{"compound": "rhombohedral ordered Sn₀.₅Ge₀.₅Te", "space_group": "R3m", "method": "Boltzmann equation in r2SCAN", "ratio of maximum to minimum directional lattice thermal conductivity at 300 K from the Boltzmann transport equation with the r2SCAN functional": 1.75, "κ_lat along the lowest-conductivity axis (T = 300 K, BTE, r²SCAN) [W/mK]": 0.86, "⟨Γ/ω⟩ (phonon BTE, r2SCAN, 300 K) [%]": 2.81, "Tr(κL)/3 at 300 K from DFT (r2SCAN) and the Boltzmann transport equation [W/mK]": 1.29}
{"compound": "Ti2CN", "space_group": "P4/mmm", "method": "DFT-r2SCAN", "computed Eg [eV]": 0.0}
{"compound": "monoclinic Li₃CuS₈", "space_group": "Pc", "method": "DFT-r2SCAN", "intermediate-to-maximum principal plasma frequency ratio": 0.95, "α_sol (flat surface) [%]": 72, "daylight transmittance at a film thickness of 10 nm [%]": 78, "−Re(ε)/Im(ε) at a wavelength of 633 nm": 0.00, "optical reflectivity at a wavelength of 633 nm [%]": 13, "polarised reflectance contrast ΔR at 633 nm [points]": 2}
{"compound": "rhombohedral ordered In₀.₅Al₁.₅S₃", "space_group": "R3", "method": "DFT-HSE06", "computed Eg [eV]": 3.1}
{"compound": "hexagonal Pd₆Te₅Se", "space_group": "P6̄2m", "method": "DFT-r2SCAN", "formation energy [eV atom⁻¹]": -0.3}
{"compound": "YHF", "space_group": "P4/nmm", "system": "spin-orbit: if heavy", "method": "DFT-r2SCAN", "ρ(300 K) for 8 nm × 8 nm wire (r2SCAN, SOC-corrected where applicable) [μΩ·cm]": 32.4}
{"compound": "tetragonal MnNi₂Al₃", "space_group": "P4/mmm", "method": "DFT-r2SCAN", "formation energy [eV atom⁻¹]": -0.6}
{"compound": "monoclinic FeNbO4", "space_group": "P2/c", "experiment": "highest zone-centre phonon 818 cm⁻¹ (monoclinic, ordered wolframite type, powder, Raman)", "method": "r2SCAN+U", "remark": "without LO-TO splitting", "highest-frequency Γ mode without LO–TO splitting [cm⁻¹]": 807}
{"compound": "cubic Sr₃NdO₄", "space_group": "Pm3̄m", "method": "DFT-r2SCAN", "shear modulus μ [GPa]": 66, "Young's modulus E [GPa]": 165}
{"compound": "cubic Zr₈ON₇", "space_group": "Fm3̄m", "method": "DFT-r2SCAN", "formation energy [eV atom⁻¹]": -2.0}
{"compound": "hexagonal SbAs(0001) surface", "space_group": "P6₃mc", "method": "r2SCAN+D4", "γ_surf [J/m^2]": 0.2}
{"compound": "spinel MgRh2O4", "space_group": "Fd-3m", "system": "temperature: 300", "method": "DFT-r2SCAN", "largest principal value of the r2SCAN BTE lattice thermal conductivity tensor at 300 K [W/mK]": 55.74, "average lattice thermal conductivity κL at 300 K without isotope scattering (Boltzmann transport equation, r2SCAN) [W/mK]": 56.30, "r2SCAN BTE 4ph share of heat-carrying phonon scattering at T = 300 K [%]": 2.6, "MFP below which phonons contribute 50% of κ_lat at 300 K (r²SCAN, BTE) [nm]": 206.5, "lattice contribution to the thermal conductivity along a at 300 K (Boltzmann transport, r2SCAN functional) [W/mK]": 55.74, "κ_lat,b (300 K, BTE, r2SCAN) [W/mK]": 55.74}